formula; space group; case; functional; remark; result; lab value
hexagonal TaMn2; P6_3/mmc, no. 194; -; RPBE; -; DOS within ~0.4 eV of E_F 1.496 states/eV per atom; -
Re2SSe2Te; P3m1; -; MS2; -; "DOS within ~0.2 eV of E_F 0.699 states/eV per atom; electron spin polarization in an energy window around E_F 25.28 %; maximum site-projected spin moment 0.401 Bohr magnetons"; -
trigonal MoWN2; P-3m1, no. 164; -3.6% [0001] uniaxial strain, lateral dimensions fixed; PBE; -; "average nearest-neighbor distance ⟨d_NN⟩ 2.152 Å; distance from tungsten to the closest atom in its first coordination shell 2.150 Å; longest W bond length in the first coordination shell 2.150 Å"; -
1T-titanium(IV) telluride; P-3m1, no. 164; -; LDA; -; "DOS within ~0.2 eV of E_F 0.466 states/eV per atom; mean Fermi velocity ⟨v_F⟩ 4.663 10⁵ m/s"; -
BiSbTe3; -; isolated sheet; r2SCAN+D4; doubtful; valence band maximum below the vacuum level 5.34 eV; -
TaMoO4; -; isolated sheet, biaxial in-plane strain ε = +1.5%; PBEsol; -; "DOS within ~0.2 eV of E_F 0.281 states/eV per atom; elastic strain energy 10.06 meV/atom; average in-plane stress (tensile positive) 4.533 N/m"; -
rock-salt AlSb; Fm-3m; -; PET-MAD-S 1.6 (machine-learned potential); -; bulk modulus B 57 GPa; AlSb (F-43m): bulk modulus = 56 GPa
tetragonal Ge2ZrTiO6; P4mm, no. 99; -; r2SCAN; -; harmonic mean of the directional hole effective masses 0.688 m_e; -
zinc monoselenide; -; under 3 GPa pressure; PET-MAD-S 1.6 (machine-learned potential); -; volume per atom 21.7 Å³/atom; ZnSe (F-43m) at ambient pressure: volume = 22.55 Å³/atom (diffraction)
MoReS4; -; isolated sheet, biaxial in-plane strain ε = +3%; LDA; -; electron work function 4.64 eV; -
rhombohedral TiVCN; R3m, no. 160; same cell size and shape as TiNbCN; PBE; -; "DOS within ~0.2 eV of E_F 0.493 states/eV per atom; mean Fermi velocity ⟨v_F⟩ 3.737 10⁵ m/s"; -
trigonal HfTiSn2O8; P3m1, no. 156; +0.5% [0001] uniaxial strain; PBE; -; "cell length a 6.218 Å; c 10.25 Å; volumetric mass density 2.863 g/cm3; average nearest-neighbor distance ⟨d_NN⟩ 1.883 Å; distance from hafnium to the closest atom in its first coordination shell 1.924 Å; longest Hf bond length in the first coordination shell 1.946 Å"; -
trigonal InGa2Al3P6; P31m, no. 157; -; r2SCAN+D3(BJ); -; heat of formation -0.59 eV per atom; -
orthorhombic TbMnB3; Cmcm, no. 63; -; PBE; -; "cell length a 3.367 Å; b-axis length 21.40 Å; c 3.102 Å"; -
HfTiSe3Te; -; isolated sheet; WC; doubtful: it includes the strain energy of another functional's geometry; heat of formation -1.08 eV per atom; -
hexagonal Mn2SeTe; P-6m2, no. 187; -2.4% biaxial strain parallel to (0001); PBE; -; volume per atom 20.5 Å³/atom; -
B4 magnesium monoxide; -; -; PBEsol; "doubtful; without LO-TO splitting"; ω_max(Γ) 520 cm^-1; MgO (rocksalt, Fm-3m): highest zone-centre phonon = 401 cm⁻¹ (powder, IR absorption)
orthorhombic YScInN3; Cmmm, no. 65; -; PBE; doubtful; harmonic mean of the directional hole effective masses 0.250 m_e; -
monoclinic InGaN2; Cm, no. 8; -4.5% [001] uniaxial strain; GFN1-xTB (tight binding); -; "elastic strain energy 10.00 meV/atom; uniaxial stress (tension positive) -4.566 GPa"; -
monoclinic FeNi3B4; Cm, no. 8; shear strain of +0.75% between the [010] and [001] directions; SevenNet-0 (machine-learned potential); -; "elastic strain energy 0.110 meV/atom; τ 0.586 GPa"; -
orthorhombic SnSi3O8; Immm, no. 71; (001)-plane biaxial strain: -3%, cell clamped out of plane; SevenNet-l3i5 (machine-learned potential); -; "elastic strain energy 41.27 meV/atom; mean in-plane stress σ_∥ (positive = tensile) -25.71 GPa"; -
hexagonal AlCu; P-6m2, no. 187; -; PBE; -; "DOS within ~0.2 eV of E_F 0.243 states/eV per atom; mean Fermi velocity ⟨v_F⟩ 8.710 10⁵ m/s"; -
trigonal ScGaBN3; P-3m1, no. 164; -; r2SCAN; -; harmonic mean of the directional hole effective masses 1.095 m_e; -
Al2CS; R3m; -; PBE; -; bulk modulus B 88 GPa; -
tetragonal GeSi2; I-4m2, no. 119; -; r2SCAN; -; "c33 155.7 GPa; c44 80.58 GPa; VRH Poisson's ratio 0.199; Vickers hardness (empirical model) 10.04 GPa; longitudinal sound speed in the polycrystalline material 7.202 km s⁻¹; isotropic aggregate V_S 4.414 km s⁻¹"; -
orthorhombic zirconium(IV) fluoride; Ccce, no. 68; -; optB88-vdW; -; volume per atom 12.1 Å³/atom; ZrF4 (P42/m): volume = 12.04 Å³/atom (293 K, diffraction)
hexagonal LaMn2Ag3; P6/mmm, no. 191; -; MACE-MPA-0 (machine-learned potential); -; bulk modulus B 70 GPa; -
Hf2Si3CGe4; R3m; -; PBE; doubtful; DOS within ~0.2 eV of E_F 0.435 states/eV per atom; -
NiAgCu2; P2/m; -; PBE; -; volume per atom 13.2 Å³/atom; -
orthorhombic La2Pd7Ni2Sb3; Cmcm, no. 63; -; PBE; -; volume per atom 18.8 Å³/atom; -
Co4NbZrSi4; C2/m; -; PBEsol; -; avg. NN distance at the Nb site (16 neighbors) 2.915 Å; -
tetragonal RbBr2F; P4/mmm, no. 123; -; PET-MAD-S 1.6 (machine-learned potential); without LO-TO splitting; ω_max(Γ) 288 cm^-1; -